Simulation summary

- yellow InCl: MS2 E$_f$ -0.82 eV per atom; vs expt.: formation enthalpy = -44.5 kcal/mol (298 K)
- orthorhombic SrH$_2$: optB86b-vdW V/N 14.6 Å3/atom; vs expt.: volume = 14.93 Å³/atom (293 K, diffraction)
- delta-NbNi$_3$: vdW-DF2 E$_f$ -0.30 eV per atom; vs expt.: formation enthalpy = -130 kJ/mol (give or take 0.049, by calorimetry)
- c-BN: LDA E$_f$ -1.56 eV per atom; vs expt.: formation enthalpy = -266.8 kJ/mol (cubic (c-BN), 298 K, fluorine combustion calorimetry)
- BaNiF4 (space group Cmc21): r²SCAN0 computed smallest direct gap 8.23 eV
- fluorite-type AuGa$_2$: r²SCAN+D3 unit-cell parameter a 6.064 angstrom; vs expt.: a = 6.06 Å (C1 (fluorite or antifluorite type))
- rutile-type RuO$_2$: HSE06 (remark: the highest of several in any direction) ω$_{LO}$(q → 0) 793 cm⁻¹
- LiEuPSe4 (space group Ama2): r²SCAN+D3 (remark: in its own antiferromagnetic order) total magnetic moment per atom 0.00 μB/atom
- Pd$_3$Pb (space group Pm$\bar{3}$m, No. 221): PET-OMat (a learned potential that was trained on PBE), at its own relaxed structure and not DFT's E$_f$ -0.29 eV per atom; vs expt.: formation enthalpy = -118 kJ/mol (give or take 0.032, by direct synthesis calorimetry)
- bcc Cr: B3LYP elastic constant C$_{33}$ 232 GPa, elastic constant C$_{44}$ 89.3 GPa, elastic constant C$_{66}$ 89.3 GPa; vs expt.: C44 = 100.8 GPa (bcc, single crystal, 298 K)
- Zn2P2S6 (space group C2/m), on the r2SCAN+rVV10 structure: G0W0 from r²SCAN computed smallest direct gap 3.93 eV
- 2H-SnS2 (space group P-3m1), on the r2SCAN+rVV10 structure: PBE0 computed energy band gap 3.02 eV; vs expt.: band gap = 2.22 eV (hexagonal, 300 K)
- M'-YTaO$_4$ (space group P2/c, No. 13), on the r2SCAN structure: LC-ωPBE computed energy band gap 11.40 eV; vs expt.: optical gap = 5.1 eV (at an unstated temperature, from absorption and luminescence, on a powder)
- CaGeO$_3$ perovskite (space group Pnma, No. 62): r²SCAN, Reuss's bound at 300 K bulk elastic modulus 189 GPa; vs expt.: bulk modulus = 198 GPa (orthorhombic GdFeO3-type perovskite, ceramic, ultrasonic measurement)
- TlAsSe2 (space group P21/c), on the r2SCAN+rVV10 structure: LC-ωPBE computed energy band gap 5.52 eV
- TiBe12 (space group I4/mmm): MS2 V/N 8.5 Å3/atom